At the DFT (PBEsol) level, a sheet of Mg2H2O3 (+3% biaxial strain in its plane) shows a lowest q = 0 optical phonon frequency ν_opt (minus sign if imaginary) of 132.6 1/cm.
Experiment gives WO3 (P21/c) a band gap of 2.7 eV. According to DFT (PBE), monoclinic WO3 [P21/c] has a computed VBM–CBM gap of 1.3 eV.
Experiment gives unstrained C (graphite, P63/mmc) a highest zone-centre phonon of 1588 cm⁻¹ (E2u intralayer mode, IR active, infrared reflectance). At the r2SCAN+rVV10 level, hexagonal graphite (C) (+0.5% biaxial strain in the (0001) plane) (remark: without LO-TO splitting) shows a maximum zone-center phonon frequency (no LO-TO splitting) of 1575 1/cm.
Measurements on TiS2 (P-3m1) find a density of 3.22 g/cm³ (approximate) and a = 3.408, c = 5.699 Å (hexagonal layered, powder). According to PBE+D3(BJ), trigonal TiS2 [P-3m1] has a mass density of 3.446 g/cm^3, a mean distance to the closest neighbouring atom of 2.409 Å, a cell length a of 3.360 Å, a cell length c of 5.521 Å and a ⟨dNN⟩ (S site, 3-fold coordination) of 2.409 Å.
At the DFT (PBEsol) level, orthorhombic Pd5CoSi2Ge [Amm2] (-1% uniaxial strain along [100]) shows an average volume per atom of 14 Å^3/atom.
According to WC, tetragonal Pb2TiSnO6 [P4/mmm] (on the lattice of Ba2TiSnO6) has a computed lowest direct bandgap of 2.099 eV.
At the DFT (LDA) level, ZrPtS4 [P3m1] shows a computed VBM–CBM gap of 0.2 eV.
In experiments on SiO2 (P3221), the volume is 12.55 Å³/atom (diffraction). At the revPBE+D3 level, orthorhombic SiO2 [Ima2] (remark: doubtful: it relaxed to a cell whose proportions differ from the given one's by over 8%) shows an average volume per atom of 17 Å^3/atom.
According to DFT (PBE), orthorhombic CoNiGe2 [Pmn21] (-1% biaxial strain in the (001) plane) has a longest Ni bond length in the first coordination shell of 2.915 Å and a lattice strain Δd/d0 of the (001) planes of 1.107 %.
At the DFT (LDA) level, monoclinic MgCd2ZnTe4 [Cm] (+0.5% uniaxial strain along [001]) shows a computed lowest direct bandgap of 0.851 eV.
At the DFT (LDA) level, D019 YAl3 [P63/mmc] (-3.6% biaxial strain in the (0001) plane) shows a ⟨σ∥⟩ (tension positive) of -4.256 GPa.
According to DFT (PBEsol), trigonal HfNb2N3 [P-3m1] (on the lattice of HfZr2N3) has a DOS within ~0.2 eV of EF of 0.476 states/eV per atom.
At the PET-OMAD-S (machine-learned potential) level, cubic MgCdIn4S8 [F-43m] shows a formation energy of -0.7 eV atom⁻¹.
At the DFT (LDA) level, AlTaO4 [Cmmm] (remark: without LO-TO splitting) shows a maximum zone-center phonon frequency (no LO-TO splitting) of 859 1/cm.
At the DFT (LDA) level, rhombohedral TeSO6 [R-3] shows a computed VBM–CBM gap of 1.7 eV.
According to DFT (PBE), a sheet of Pt3Se4Te2 (remark: doubtful) has a workfunction of 4.7 eV.
At the DFT (r2SCAN) level, thortveitite-type Y2Si2O7 (+1.12% shear strain between [010] and [100]) (remark: doubtful: it includes the strain energy of another functional's geometry) shows an energy difference ΔE with respect to the unstrained lattice of 0.272 meV atom⁻¹.
Experimentally, BN (hexagonal layered, P63/mmc) has a smallest direct gap of 6.36 eV (film, 300 K, photocurrent excitation spectroscopy). At the hybrid DFT (HSE06) level, BN [P-6m2] shows a computed lowest direct bandgap of 5.762 eV.
According to PET-MAD-S 1.6+D3(BJ) (machine-learned potential), orthorhombic Pb2Cd3S4Se [Imm2] (+1.5% biaxial strain in the (001) plane) has an average volume per atom of 30 Å^3/atom.
According to DFT (PBE), monoclinic AgCu7O4 [C2/m] (remark: doubtful) has a length of lattice vector b of 5.964 Å.
According to PBE+U, NaYFe6O8 [R-3] has a cell length a of 8.198 Å and a cell length c of 9.997 Å.
According to vdW-DF-C09, orthorhombic ordered Mg0.5Zn0.5O [Ima2] has an average volume per atom of 12 Å^3/atom.
At the DFT (PBE) level, tetragonal MoCoNiCu [I-4m2] (+2.25% shear strain between [110] and [001]) shows a DOS within ~0.2 eV of EF of 0.819 states/eV per atom, a ⟨vF⟩ of 2.733 10⁵ m/s, an energy difference ΔE with respect to the unstrained lattice of 1.940 meV atom⁻¹ and a shear stress component of 2.277 GPa.
At the PBE0@PBE level, Cd5MgS6 [Cm] shows a computed lowest direct bandgap of 3.078 eV.
According to DFT (r2SCAN), a free-standing 2D crystal of ZrSnS4 (on the lattice of ZrSnSe4) has a VBM depth below vacuum of 7.0 eV.
At the DFT (PBEsol) level, cubic NbPt3 [Pm-3m] shows a bulk elastic modulus of 281 GPa.
At the RPBE level, trigonal ordered MgSe0.25Te0.75 [P3m1] shows a formation energy of -1.0 eV atom⁻¹.
According to DFT (r2SCAN), triclinic Ca2YV3O8 [P-1] has a largest local spin magnetic moment μ_spin of 1.840 μ_B.
According to PET-OMAD-S (machine-learned potential), Ag2IBr [P4/mmm] has an average volume per atom of 25 Å^3/atom.
Experiment gives MgGeO3 (C2/c) at ambient pressure a volume of 10.88 Å³/atom (293 K, diffraction). According to DFT (LDA), MgGeO3 [P4mm] (at 1.5 GPa) has an average volume per atom of 11 Å^3/atom.
In the lab, unstrained KCu2NbSe4 (Ama2) shows a volume of 25.42 Å³/atom (diffraction). At the MACE-MPA-0 (machine-learned potential) level, orthorhombic KCu2NbSe4 [Ama2] (-2.4% biaxial strain in the (001) plane) shows an average volume per atom of 26 Å^3/atom.
At the rev-vdW-DF2 level, tetragonal Ca2LaCP [P4mm] (-0.75% biaxial strain in the (001) plane) shows a DOS within ~0.2 eV of EF of 0.075 states/eV per atom.